Computed values

Task: estimate the DFT-r2SCAN result for W3Nb4 in R-3m (fixed W3Mo4 cell).
Answer: theoretical energy band gap 0.00 eV

Q: What does DFT-PBEsol give for Rb2AgSb in Cmcm (+1.6% biaxial strain parallel to (100))?
A: The lattice constant a is 10.84 Å, the lattice parameter b is 8.461 Å, the c lattice constant is 6.547 Å, the ρ is 4.430 g/cc, the average distance from each atom to its closest neighbor is 3.181 Å and the smallest first-neighbour distance of silver is 2.684 Å.

Q: What does DFT-PBEsol give for Zr4HfO10 in Immm?
A: The average electron effective mass is 0.79 mₑ.

Q: What does WC give for WMoP2Br2 in P-6m2?
A: The theoretical energy band gap is 0.00 eV.

Task: estimate the SevenNet-0 (machine-learned potential) result for Mg4HfTiO8 in P2221.
Answer: isotropic shear modulus μ (Hill approximation) 63.91 GPa, Young's modulus E in the Hill approximation 166.2 GPa, ν (Hill average) 0.301, speed of sound (longitudinal, polycrystalline) 6.945 km s⁻¹, isotropic aggregate VS 3.708 km s⁻¹ and θD from elastic constants 546.0 K

Task: estimate the DFT-PBEsol result for zirconium titanate (ZrTiO4) in P-4m2 (under 20 GPa).
Answer: direction-averaged hole mass mh (harmonic mean) 1.181 mₑ

Q: What does DFT (LDA) give for Au3Ag3Sn2 in Pmm2 (+0.8% uniaxial strain along [010])?
A: The theoretical energy band gap is 0.00 eV.

Q: What does DFT-PBE give for NiAgIn in P63/mmc?
A: The DOS near EF (about ±0.2 eV) is 0.533 states/eV per atom.

Task: estimate the DFT-r2SCAN result for Mg2SnSiN4 in I-4 (remark: without LO-TO splitting).
Answer: highest phonon wavenumber at q = 0 (without LO–TO splitting) 787 1/cm

Q: What does GFN1-xTB (tight binding) give for gallium nitride (GaN)?
A: The average volume per atom is 13.0 Å³ per atom.
As measured, it has a volume of 11.52 Å³/atom (diffraction).

Q: What does DFT-PBEsol give for SnGeSi2O8 in Immm?
A: The direction-averaged hole mass mh (harmonic mean) is 1.311 mₑ.

Q: What does SevenNet-0 (machine-learned potential) give for Ti3MoCo2 in Fmm2?
A: The ΔHf is -0.39 eV per atom.

Q: What does MS2 give for an isolated sheet of BiSbS3?
A: The ionisation energy is 5.96 eV.

Task: estimate the DFT-PBE result for SbAgF4 in R-3m.
Answer: ΔHf -1.79 eV per atom

Q: What does SCAN give for silicon (Si)?
A: The theoretical energy band gap is 0.82 eV.
When it is measured, the band gap is 1.1 eV (bulk).

Q: What does PBE+U give for TlFeO2F2 in P-1?
A: The average volume per atom is 12.9 Å³ per atom.

Q: What does PBE+D3(BJ) give for tetragonal LaOBiS2?
A: The average volume per atom is 22.5 Å³ per atom.

Task: estimate the DFT-PBEsol result for a sheet of Bi4Te3Se3.
Answer: ionisation energy 5.70 eV

Task: estimate the SCAN result for KLaTi2O6 in P4/mmm.
Answer: theoretical energy band gap 2.28 eV

Task: estimate the SCAN result for an isolated sheet of zirconium disulfide (ZrS2) (uniaxial ε = +1.5% along the shortest lattice translation).
Answer: theoretical Eg^dir 1.941 eV

Task: estimate the DFT-PBEsol result for GaAl2Sb3 in I-4m2.
Answer: ρ 4.649 g/cc, average distance from each atom to its closest neighbor 2.662 Å, lattice constant a 4.356 Å, c lattice constant 18.41 Å and ⟨d⟩ from the Sb site to its 4 NNs 2.664 Å

Q: What does LAK give for CdSn2CuO4 in P4mm (at 1 GPa) (remark: doubtful)?
A: The DOS near EF (about ±0.2 eV) is 0.113 states/eV per atom.

Task: estimate the HSE06@PBE result for YGa2AlN4 in Pm (-0.8% biaxial strain parallel to (001)).
Answer: theoretical Eg^dir 3.030 eV

Q: What does DFT (LDA) give for PbZnSe2 in R-3m?
A: The C44 is 7.18 GPa.